Calculated properties

InAlSi2Se4S2 [I4/mcm] by HSE06 → calculated minimum vertical gap between the valence and conduction bands 2.40 eV
KSn<sub>2</sub>Sb<sub>2</sub> [R-3m, No. 166] by r²SCAN+rVV10 → volume 33.2 Å3/atom
Ba2NiZn [R3m] by r²SCAN+rVV10 → heat of formation -0.08 eV/atom
CsCa<sub>3</sub>Ge<sub>4</sub> [Pmmn, No. 59] by r²SCAN → magnetic moment 0.00 μB/atom
Ca<sub>3</sub>Ga<sub>2</sub>P<sub>4</sub> [C2/c, No. 15] by HSE06 → calculated VBM–CBM gap 1.68 eV
SnTaS<sub>2</sub> [P6<sub>3</sub>/mmc, No. 194] by r²SCAN+rVV10 → volume 20.7 Å3/atom; vs observed: volume 20.49 Å³/atom (diffraction)
MgP<sub>2</sub>O<sub>6</sub> [C2/c, No. 15] by r²SCAN+U, scaled to measurement → photoluminescence (PL) emission energy of divalent manganese from r2SCAN with a Hubbard U correction 2.06 eV
CsBaTaO<sub>4</sub> [P4/nmm, No. 129] by r²SCAN+rVV10 → heat of formation -3.01 eV/atom
ordered In<sub>0.25</sub>Ga<sub>0.75</sub>Sb [P-43m, No. 215] by r²SCAN+rVV10 → volume 30.0 Å3/atom
KLi2VSi4O12 [C2] by r²SCAN → calculated VBM–CBM gap 3.36 eV
Ba<sub>4</sub>O(O<sub>2</sub>)<sub>3</sub> [P4mm, No. 99] by PBE0 → calculated VBM–CBM gap 4.41 eV
InVF<sub>3</sub> [Pm-3m, No. 221] by r²SCAN+rVV10 → electron effective mass for density of states calculations 0.98 mₑ, minimum interband spacing to the next-higher band over near-edge electron states 1.26 eV, smallest principal value of the conduction-band effective mass tensor 0.42 mₑ, electron effective mass in the heaviest direction 0.42 mₑ, splitting between the spin-up and spin-down conduction band minima 0.00 eV, splitting between the lowest and next conduction bands at the conduction band minimum 1.47 eV
Ba<sub>16</sub>AcCu<sub>7</sub>TaTe<sub>7</sub>O<sub>48</sub> [P4/m, No. 83] by r²SCAN+U → largest local moment 0.73 Bohr magnetons, saturation magnetization 0.00 T, energetic preference for ferromagnetism over the lowest-lying alternative ordering -13 meV per magnetic atom
Si<sub>3</sub>CO<sub>4</sub> [Cmcm, No. 63] by r²SCAN → high-frequency dielectric constant ε<sub>∞</sub> (r2SCAN) 3.00
ordered TiGe<sub>0.5</sub>Si<sub>1.5</sub> [Pmma, No. 51] by r²SCAN → magnetic moment 0.00 μB/atom
MgAl4As4Te [P21] by r²SCAN → ρ 3.76 g/cm3, atomization energy per atom 3.64 eV/atom
TiRu<sub>4</sub>Si<sub>5</sub> [P4/mmm, No. 123], (1 1 3) face by r²SCAN → specific surface energy 2.01 J m⁻²
Ti2Os3Ge [P-3m1] by r²SCAN → volume 14.3 Å3/atom
Cs<sub>15</sub>Na<sub>5</sub>CoMo<sub>9</sub>O<sub>40</sub> [P1, No. 1] by r²SCAN+U → heat of formation -2.08 eV/atom
Se<sub>7</sub>S<sub>2</sub> [C2, No. 5] by r²SCAN+rVV10 → heat of formation 0.02 eV/atom
HgSn3Se7 [R-3] by r²SCAN+rVV10 → shear modulus 18 GPa, elastic modulus 47 GPa
Ba<sub>3</sub>Mo<sub>2</sub>O<sub>7</sub> [I4/mmm, No. 139] by a learned potential, on slabs that it relaxed and DFT didn't → average surface energy of the equilibrium crystal shape from slabs relaxed with a machine-learned potential rather than DFT 1.03 J m⁻², Wulff area fraction of the main facet family from slabs relaxed with a machine-learning potential but not with DFT 50 %, flatness of the Wulff polyhedron based on surface slabs relaxed only with a machine-learned force field 1.88, Wulff shape elongation (MLIP-relaxed slabs, no DFT relaxation) 1, sphericity of the equilibrium crystal shape from slabs relaxed with a machine-learning potential rather than DFT 0.84
15R-SiC, (0001) face by r²SCAN (remark: may be polar) → specific surface energy 4.25 J m⁻²; vs observed: SiC (phase not stated): mean surface energy 2.8 J/m² (ceramic)
Fe2O3 [C2/m] by r²SCAN → magnetic moment 0.00 μB/atom; vs observed: Fe2O3 (γ, Fd-3m): saturation moment per atom 0.48 μB (per Fe8/3O4 formula unit)
L12 MnNi<sub>3</sub> [Pm-3m, No. 221], (1 0 0) face by r²SCAN → specific surface energy 2.48 J m⁻²
ordered Mg<sub>0.4</sub>Zn<sub>0.6</sub>O [Pna2<sub>1</sub>, No. 33], (1 0 0) face by r²SCAN → specific surface energy 1.26 J m⁻²
Be<sub>3</sub>TeSe<sub>2</sub> [Cmc2<sub>1</sub>, No. 36] by derived from a search for surface states (r²SCAN+rVV10) (remark: may differ on a face or cut of like energy) → surface band gap as a percentage of the bulk gap at the semi-local level 92 %
Ta4W2Re2O23 [R32] by r²SCAN+rVV10 → magnetic moment 0.00 μB/atom
NiV<sub>2</sub>O<sub>6</sub> [C2/c, No. 15] by r²SCAN+U (remark: the magnetic order is undecided) → largest local moment 1.70 Bohr magnetons, saturation magnetization 0.20 T, energetic preference for ferromagnetism over the lowest-lying alternative ordering 0.0 meV per magnetic atom
KScSe<sub>2</sub> [P6<sub>3</sub>/mmc, No. 194] by HSE06 → heat of formation -1.81 eV/atom
S<sub>3</sub>O<sub>8</sub> [P1, No. 1] by HSEsol → volume 17.5 Å3/atom
MnBr2 [P-3m1] by r²SCAN+rVV10 → heat of formation -1.22 eV/atom; vs observed: formation enthalpy -384.9 kJ/mol (hexagonal, 298 K)